According to HISS, In4N2PAs [R3m] has an atomic volume of 20.4 A^3/atom.
According to r²SCAN, SrTiN2 [R-3m] has an atomic volume of 12.8 A^3/atom.
According to GGA-PBEsol, indium monosulfide [Pnnm] (+1% biaxial strain in the (100) plane) has an atomic volume of 23.1 A^3/atom. Experimentally, unstrained InS (Pnnm) has a volume of 23.29 Å³/atom (diffraction).
According to r2SCAN+SOC, HfIr2In [I4/mmm] has an atomic volume of 16.8 A^3/atom.
At the r²SCAN level, CaCu2SiSe4 [I-42m] shows an atomic volume of 23.1 A^3/atom.
At the GGA-PBEsol level, β-Y2NCl3 shows an atomic volume of 22.3 A^3/atom. In the lab, it shows a volume of 21.86 Å³/atom (diffraction).
At the HSE level, ZrSiC2 [P63mc] (-1.5% biaxial strain in the (0001) plane) shows an atomic volume of 12.9 A^3/atom.
At the LDA level, Mg2SrO3 [P-3m1] shows an atomic volume of 11.2 A^3/atom.
According to BEEF-vdW, InScB2P4 [I-42m] has an atomic volume of 17.4 A^3/atom.
According to LDA, Zr2ZnN [R-3m] has an atomic volume of 15.4 A^3/atom.
According to r²SCAN, Ca2Pd3Si [R-3m] (+1% biaxial strain in the (11-20) plane) has an atomic volume of 18.4 A^3/atom.
At the GGA-PBEsol level, PbSn3Te3Se [Amm2] shows an atomic volume of 30.4 A^3/atom.